First-principles data

2H-SiC (P6$_3$mc, hexagonal), -0.5% [0001] uniaxial strain by GW (G0W0 from PBE) -> calculated band gap 3.15 eV; vs experiment: unstrained SiC (2H, P63mc): band gap = 3.2 eV
TiNiAl$_2$ (I4/mmm, tetragonal) by PBE -> lattice constant a 4.319 Å, lattice constant c 6.089 Å, density 4.693 g/cm³, mean distance to the nearest neighbour 2.642 Å, shortest distance from Ti to its first shell of neighbours 2.642 Å, longest distance from Ti to its first shell of neighbours 2.642 Å
defect chalcopyrite CdIn2Te4 (I-4), +0.8% uniaxial strain along [001] by LDA -> volume 32.9 Å³/atom; vs experiment: unstrained CdIn2Te4 (I-4): volume = 34.10 Å³/atom (diffraction)
ordered AlP$_{0.25}$As$_{0.5}$Sb$_{0.25}$ (Pm, monoclinic) by PBE -> mean distance from the Al site to its 4 nearest neighbours 2.513 Å
Hf$_2$W$_3$N$_5$ (R-3m, rhombohedral) by LAK -> density of states within about 0.2 eV of the Fermi level 0.460 states/eV per atom
GaInBN$_3$ (P3m1, trigonal) by PET-OMat-S (machine-learned potential) -> volume 11.1 Å³/atom
ottemannite Sn$_2$S$_3$, (010) plane strained biaxially by +1% by rVV10 -> lowest optical phonon at the zone centre (negative if imaginary) 28.18 cm⁻¹
AlSb (F-43m), on the lattice of GaSb by PBEsol -> Poisson's ratio (Hill average) 0.283, longitudinal speed of sound in a polycrystal 4.777 km/s, transverse speed of sound in a polycrystal 2.628 km/s, elastic Debye temperature 283.4 K; vs experiment: unstrained AlSb (F-43m): longitudinal speed of sound = 4.91 km/s, transverse speed of sound = 2.84 km/s, Debye temperature = 292 K; unstrained AlSb (zincblende, F-43m): Poisson's ratio = 0.33
tetragonal perovskite CsAgF$_3$ by r2SCAN (remark: doubtful: it includes the strain energy of another functional's geometry) -> energy of formation -2.09 eV/atom
Ag by MACE-MPA-0 (machine-learned potential) -> bulk modulus 82 GPa; vs experiment: bulk modulus = 102 GPa (cubic, 298 K, adiabatic)
SrHfO$_3$ (P4mm, tetragonal) by PBEsol (remark: without LO-TO splitting) -> top optical phonon 596 cm-1
ScAlNb$_2$O$_8$ (C222, orthorhombic), (010) plane strained biaxially by +3.6% by r2SCAN (remark: doubtful) -> hole mass (harmonic mean over directions) 3.167 m_e, energy relative to the unstrained cell 30.63 meV/atom
ordered InGa$_{0.5}$Al$_{0.5}$O$_3$ (P-6m2, hexagonal), pressurized to 2 GPa by r2SCAN (remark: without LO-TO splitting) -> top optical phonon 751 cm-1
ScInO$_3$ (R32, rhombohedral), +1.6% [11-20] uniaxial strain by PBEsol -> calculated band gap 2.76 eV
beta-Mg$_3$As$_2$ by B3LYP -> calculated smallest direct gap 2.235 eV; vs experiment: Mg3As2 (cubic, Ia-3): band gap = 2.6 eV
rutile TiO$_2$ (P4$_2$/mnm, tetragonal) by GFN1-xTB (tight binding) -> volume 9.3 Å³/atom; vs experiment: volume = 10.41 Å³/atom (diffraction)